Calculated properties

crystal	symmetry	experiment	method	result
LiPH2Se2	C2/m	-	r²SCAN+rVV10	electron m* at 18° relative to the a axis 0.26 m₀; electron mass parallel to the b-axis 0.62 m₀; electron effective mass in a direction tilted 18 degrees from the perpendicular to the ab plane 1.3 m₀
Y3MgRhIr2In2	Amm2	-	r2SCAN	optical reflectivity R at 450 nm 53 %; optical reflectivity R at 550 nm 52 %; optical reflectivity R at 633 nm 51 %; optical reflectivity R at 650 nm 53 %
Nb4AlC2S	P-6m2	-	r2SCAN	volume-specific absorption cross-section σ_abs/V of a small sphere in H₂O (400–700 nm) 15 μm²/μm³; volume-specific absorption cross-section σ_abs/V of a small sphere in H₂O (700–1350 nm) 5.2 μm²/μm³
Cs4Ca3Cl10	I4/mmm	-	r²SCAN+rVV10	average electron effective mass 0.58 m₀
Sc3Ni3In	Cmcm	-	r2SCAN	CIE 1976 lightness 77; CIELAB a* 0.00; CIELAB b* 2; CIELAB chroma C* 2
BaMg2MnH8	P4_2/mmc	-	r2SCAN	average electron effective mass 2.30 m₀
Zr2MnB2	P4/mbm	-	r2SCAN	bulk modulus B 90.3 GPa
Nb3VSe8	R-3m	-	r²SCAN+rVV10	total magnetic moment per atom 0.0 μ_B/atom
C9H8O2S	P21	volume = 10.95 Å³/atom (293 K, diffraction)	r²SCAN+rVV10	volume 10 Å³/atom
α-PbO2-type magnesium difluoride	-	MgF2 (P42/mnm): band gap = 12.2 eV	GW (G₀W₀@r²SCAN)	calculated minimum direct band gap 12.79 eV; Z_VBM 0.84; quasiparticle renormalization factor Z at the CBM 0.90
Mg2NiPd	P4/mmm	-	r2SCAN	imaginary part of the interband dielectric function at 3 eV 11; imaginary part of the interband dielectric function at 5 eV 3.7
Ti2Pt2InBi	I-42d	-	r2SCAN	convex hull distance ΔE_hull 0.0 meV per atom; cohesion energy 4.96 eV per atom; crystal density 10.93 g/cc; heat of formation with spin-orbit effects included -0.699 eV per atom